Within SCAN, tetragonal ZnHgCaSi₂ (space group I-4m2) is found to have a N(E) within ~0.2 eV of E_F of 0.164 states/eV per atom.

rhombohedral Cu₆Ni (space group R-3) was studied in WC, where its N(E) within ~0.2 eV of E_F equals 0.380 states/eV per atom.

Within r²SCAN+SOC, cubic Laves phase uranium dialuminide (+0.8% strain applied along the [001] axis) is found to have a N(E) within ~0.2 eV of E_F of 1.325 states/eV per atom, a maximum site-projected spin moment of 2.300 μ_B and a largest absolute orbital contribution to an atom's magnetic moment of 1.769 μ_B.

Within optPBE-vdW, triclinic AlPdAg₅ (space group P1) (8 GPa) is found to have a N(E) within ~0.2 eV of E_F of 0.298 states/eV per atom.

cubic Co₇Mn (space group Fm-3m) was studied in PBEsol, where its N(E) within ~0.2 eV of E_F equals 1.456 states/eV per atom, its near-E_F spin polarization equals -18.51 %, its maximum site-projected spin moment equals 1.876 μ_B, its E_MCA (positive: easy axis, negative: easy plane) equals 0.000 meV atom⁻¹, its K_u equals 0.000 MJ/m³ and its orbital magnetic moment μ_L of the most magnetic species equals 0.018 μ_B.

Within SG4, orthorhombic SnCoCuAg (space group Pmmm) (+4.5% shear, axes [010] and [100]) is found to have a N(E) within ~0.2 eV of E_F of 0.643 states/eV per atom, a mean Fermi velocity ⟨v_F⟩ of 3.628 10⁵ m/s, an E_strained − E_unstrained of 8.759 meV atom⁻¹ and a shear stress of 4.335 GPa.

monoclinic Ga₃Ag₇ (space group C2/m) was studied in PBEsol, where its N(E) within ~0.2 eV of E_F equals 0.270 states/eV per atom.

Within r2SCAN, cubic Ba₄AsS₃ (space group Pm-3m) ((111) in-plane biaxial strain of +3.6%) is found to have a N(E) within ~0.2 eV of E_F of 0.574 states/eV per atom and a ⟨σ_∥⟩ (tension positive) of 2.091 GPa.

Measurements on GaCr2N (P63/mmc) find an ordered moment of 1.56 μB (for Cr, 6 K, neutron powder diffraction). rhombohedral GaCr₂N (space group R-3m) was studied in r2SCAN, where its N(E) within ~0.2 eV of E_F equals 0.339 states/eV per atom, its mean Fermi velocity ⟨v_F⟩ equals 4.091 10⁵ m/s, its near-E_F spin polarization equals 3.65 %, its maximum site-projected spin moment equals 2.571 μ_B and its energy relative to the P63/mmc phase equals 11.95 meV atom⁻¹.

rhombohedral nickel ditelluride (NiTe₂) (space group R-3m) was studied in HSE06, where its N(E) within ~0.2 eV of E_F equals 0.436 states/eV per atom and its mean Fermi velocity ⟨v_F⟩ equals 5.504 10⁵ m/s.

orthorhombic copper(I) telluride (Cu₂Te) (space group Cmcm) was studied in LDA, where its N(E) within ~0.2 eV of E_F equals 0.424 states/eV per atom.

Nb (space group Pm-3n) was studied in LDA, where its N(E) within ~0.2 eV of E_F equals 1.510 states/eV per atom.

Within PBEsol, rhombohedral W₃HfC₂N₂ (space group R-3m) (keeping the HfTi₃C₂N₂ lattice) is found to have a N(E) within ~0.2 eV of E_F of 0.531 states/eV per atom.

Within PBEsol, tetragonal InAg₂CuBa (space group I4mm) (-3% strain applied along the [001] axis) is found to have a N(E) within ~0.2 eV of E_F of 0.406 states/eV per atom, an E_strained − E_unstrained of 2.452 meV atom⁻¹ and an axial stress under uniaxial loading (tensile positive) of -1.267 GPa.

Within LDA, rhombohedral HgMn₃S₂Se₂ (space group R3m) is found to have a N(E) within ~0.2 eV of E_F of 0.316 states/eV per atom, a near-E_F spin polarization of -71.96 % and a maximum site-projected spin moment of 4.687 μ_B.

Within r²SCAN+SOC, orthorhombic In₄AuLiCa₂ (space group Amm2) is found to have a N(E) within ~0.2 eV of E_F of 0.322 states/eV per atom.